Computed values

When a neutral Mg-on-Al antisite in T2-MgAl2C2 [P-3m1] (30-atom cell) is calculated with PBEsol, the theoretical widest gap near the Fermi level is 1.744 eV and the theoretical gap between filled and empty levels is 0.000 eV. When a neutral Sb vacancy in a sheet of GeBiSbTe4 (28-atom cell) is calculated with PBEsol, the theoretical widest gap near the Fermi level is 0.537 eV and the theoretical gap between filled and empty levels is 0.000 eV. When a neutral Al-on-Y antisite in InYAl2N4 [P-42m] (32-atom cell) is calculated with PBEsol, the theoretical widest gap near the Fermi level is 1.308 eV and the theoretical gap between filled and empty levels is 1.308 eV. We ran r²SCAN on a two-dimensional (2D) nanosheet of Bi2Sb4Se3Te6 and found that its theoretical widest gap near the Fermi level is 0.901 eV and its theoretical gap between filled and empty levels is 0.901 eV. We ran HSE06@PBE on the neutral point defect V_F in cubic AlF3 [Pm-3m, #221] (32-atom cell) and found that its theoretical widest gap near the Fermi level is 6.186 eV, its theoretical gap between filled and empty levels is 2.303 eV and its largest spin moment on one atom is 0.096 μB. Measurements on undoped AlF3 (R-3c) find a band gap of 11.0 eV (approximate value). When a neutral Se vacancy (site 2 of 5) in MgCdZn3Se5 [Imm2] (30-atom cell) is calculated with PBEsol, the theoretical widest gap near the Fermi level is 1.336 eV and the theoretical gap between filled and empty levels is 1.336 eV. When the point defect Mg_Ag in rock-salt AgCl (1 in 16) is calculated with GFN1-xTB (tight binding) (remark: doubtful), the theoretical widest gap near the Fermi level is 1.845 eV and the theoretical gap between filled and empty levels is 0.000 eV. In the lab, undoped AgCl (Fm-3m) shows a band gap of 3.29 eV (indirect). We ran PBE on a neutral Se vacancy in SrMgSe2 [R-3m] (under -1.5% of biaxial strain in the (0001) plane ({111} on the underlying cubic axes), 28-atom cell) (remark: doubtful) and found that its theoretical widest gap near the Fermi level is 1.181 eV. We ran r²SCAN+rVV10 on the point defect Ge_Si in monoclinic ZnSnSi2O7 [C2, #5] (1 in 6) and found that its theoretical widest gap near the Fermi level is 3.563 eV and its theoretical gap between filled and empty levels is 3.563 eV. When the neutral point defect Si_C in 2H-SiC (48-atom cell) is calculated with PBEsol, the theoretical widest gap near the Fermi level is 1.651 eV and the theoretical gap between filled and empty levels is 1.651 eV. When undoped SiC (2H, P63mc) is measured, the band gap is 3.3 eV. We ran HSE03 on the point defect Bi_Ge in orthorhombic GeSiO4 [Cmmm, #65] (1 in 4) (remark: doubtful) and found that its theoretical widest gap near the Fermi level is 1.694 eV, its net spin moment of the cell is 0.000 μB and its largest spin moment on one atom is 0.000 μB. When trigonal MgCdZnO3 [P3m1, #156] is calculated with r²SCAN0+D4, the theoretical widest gap near the Fermi level is 3.641 eV and the theoretical gap between filled and empty levels is 3.641 eV. When monoclinic GaAl4P5 [Cm, #8] is calculated with HSE06@PBE, the theoretical widest gap near the Fermi level is 2.239 eV and the theoretical gap between filled and empty levels is 2.239 eV. When rhombohedral CdZnSi2O6 [R3, #146] is calculated with PBE, the theoretical widest gap near the Fermi level is 3.095 eV and the theoretical gap between filled and empty levels is 3.095 eV. We ran HSE06 on the neutral point defect V_Te in a sheet of GeTe (36-atom cell) and found that its theoretical widest gap near the Fermi level is 0.536 eV and its theoretical gap between filled and empty levels is 0.536 eV. We ran PBEsol on the neutral point defect S_Cu in rhombohedral CuCrS2 [R3m, #160] (under +3% of biaxial strain in the (0001) plane, 28-atom cell) and found that its theoretical widest gap near the Fermi level is 0.203 eV and its theoretical gap between filled and empty levels is 0.203 eV. Experiment gives CuCrS2 (R3m) a band gap of 0.83 eV (nanostructure, UV-vis-NIR absorption). When the point defect La_Mg in rhombohedral Mg2Zn3O5 [R-3m, #166] (1 in 8) is calculated with optB88-vdW, the theoretical widest gap near the Fermi level is 1.877 eV and the theoretical gap between filled and empty levels is 0.000 eV. Experimentally, Zn0.6Mg0.4O (alloy, wurtzite, P63mc) has an optical gap of 4.35 eV (film, 298 K, approximate, excitonic absorption edge, barrier layers, optical transmittance). We ran PBE+D3 on the point defect I_Te (site 5 of 6) in a sheet of BiSb3Te6 (1 in 12) and found that its theoretical widest gap near the Fermi level is 0.579 eV and its theoretical gap between filled and empty levels is 0.000 eV. We ran mBJ on the point defect Mg_Li in rhombohedral NaLiTa2O6 [R3, #146] (1 in 4) and found that its theoretical widest gap near the Fermi level is 4.539 eV and its theoretical gap between filled and empty levels is 0.000 eV. When a neutral O interstitial in GeSi3 [P-4m2] (32-atom cell) is calculated with PBE0@PBE, the theoretical widest gap near the Fermi level is 1.726 eV and the theoretical gap between filled and empty levels is 1.726 eV. We ran PBE+D3(BJ) on a neutral I-on-S antisite (site 3 of 4) in Sb4S4BrI3 [Pm] (24-atom cell) and found that its theoretical widest gap near the Fermi level is 1.190 eV and its theoretical gap between filled and empty levels is 0.000 eV. When the neutral point defect V_N (site 1 of 2) in hexagonal BN [P-6m2, #187] (36-atom cell) is calculated with LDA, the theoretical widest gap near the Fermi level is 2.373 eV and the theoretical gap between filled and empty levels is 0.000 eV. Experimentally, undoped BN (P-6m2) has an optical gap of 6.04 eV (deep-UV cryogenic micro-photoluminescence of the exciton). We ran r²SCAN on Ga substituting for Ge (site 2 of 2) in SnGe2SiO8 [Cmm2] (25% Ga) and found that its theoretical widest gap near the Fermi level is 2.876 eV and its theoretical gap between filled and empty levels is 0.000 eV. When As substituting for C in zinc-blende TiC [F-43m] (1 in 16) is calculated with PBE (remark: doubtful: the moment doesn't fit the electron count, so bands are partly filled on this k-mesh), the theoretical widest gap near the Fermi level is 0.284 eV and the theoretical gap between filled and empty levels is 0.000 eV.